crystal	space group	case	lab value	theory	result
C15 HfZn$_2$	-	-	volume 16.34 Å³/atom (diffraction)	PBEsol	volume per atom 16 Å3/atom
cubic BN	F$\bar{4}$3m, #216	(001) in-plane biaxial strain of -4.5%, no out-of-plane cell relaxation	-	PBEsol	E$_{strain}$ 79.76 meV per atom; average in-plane normal stress (+ tensile, − compressive) -52.81 GPa